When Mg3Y2As4 (magnesium yttrium arsenide) (space group #215) (+0.75% biaxial strain in the (001) plane) is calculated with HSE06@PBE, the calculated energy gap is 1.97 eV.

When LuCrO3 (lutetium chromite) (space group #167) is calculated with hybrid DFT (HSE06), the magnetic moment per atom is 0.00 μB/atom.

When Nb3Te4 (niobium telluride) (space group #176) is calculated with DFT-PBE, the D(E) averaged from about 0.4 eV below to about 0.4 eV above E_F is 0.448 states/eV per atom.

When chalcopyrite LiInS2 (space group I-42d) is calculated with DFT-PBEsol, the stiffness matrix element C13 is 34.29 GPa, the stiffness matrix element C33 is 57.42 GPa, the stiffness matrix element C44 is 23.73 GPa, the ν (Hill average) is 0.321, the polycrystalline P-wave velocity is 4.186 km/s and the shear sound speed (polycrystalline) is 2.151 km/s.

When a sheet of WMoS4 (+1.5% uniaxial strain in its plane, at right angles to a shortest lattice vector, other dimensions held) is calculated with DFT-PBE, the EA is 4.11 eV.

We ran DFT-PBEsol on LiCu3Al4O8 (space group C2) and found that its atomic volume is 11.3 A^3/atom.

Experimentally, H2CdO2 (P-3m1) has a band gap of 4.45 eV (nanostructure, 40 nm, optical absorption). We ran HSE06@PBE on H2CdO2 (space group #8) (+2% uniaxial strain along [100], other dimensions held) and found that its calculated energy gap is 3.21 eV.

We ran PBE+D3(BJ) on Mo4S5Se3 (space group P3m1) (-1.2% biaxial strain in the (0001) plane) and found that its harmonic average of the effective mass of holes over crystal directions is 1.076 m_e, its E(ε) − E(0) is 4.574 meV/atom and its average in-plane stress (tensile positive) is -3.235 GPa.

We ran PET-OMAD-S (machine-learned potential) on V6SiAs (space group #200) (-0.5% uniaxial strain along [001]) and found that its E(ε) − E(0) is 0.252 meV/atom and its uniaxial stress σ (positive in tension) is -1.317 GPa.

We ran SevenNet-0 (machine-learned potential) on Zn2HfSiO6 (space group #146) and found that its VRH shear modulus G is 93.90 GPa, its isotropic Young's modulus in the Voigt–Reuss–Hill (VRH) scheme is 247.2 GPa, its stiffness matrix element C11 is 394.1 GPa, its stiffness matrix element C12 is 188.0 GPa, its stiffness matrix element C13 is 149.5 GPa and its stiffness matrix element C33 is 289.6 GPa.

We ran PET-OMat-S+D3(BJ) (machine-learned potential) on WSeTe (space group #186) (+1.5% biaxial strain in the (0001) plane) and found that its atomic volume is 22.6 A^3/atom.

We ran DFT (LDA) on InAlNSb (space group R3m) (+2% biaxial strain in the (0001) plane) and found that its D(E) averaged from about 0.2 eV below to about 0.2 eV above E_F is 0.233 states/eV per atom and its average in-plane stress (tensile positive) is 2.398 GPa.

In the lab, unstrained EuTiO3 (Pm-3m) shows a volume of 11.91 Å³/atom (diffraction). When EuTiO3 (space group Pm-3m) (+1.5% biaxial strain in the (001) plane) is calculated with SevenNet-l3i5 (machine-learned potential), the atomic volume is 12.4 A^3/atom.

We ran DFT (r2SCAN) on the Ru-Fe-Sn compound Ru2FeSn (space group #225) (remark: doubtful) and found that its D(E) averaged from about 0.2 eV below to about 0.2 eV above E_F is 0.463 states/eV per atom and its spin polarization near the Fermi level is 15.34 %.

When the Pd-Sn compound PdSn (space group #166) is calculated with DFT-PBEsol, the ΔH_f is -0.37 eV/atom.

We ran DFT-PBEsol on Sr2HfSnO6 (strontium hafnium tin oxide) (space group #123) (at 2.5 GPa) and found that its atomic volume is 13.4 A^3/atom.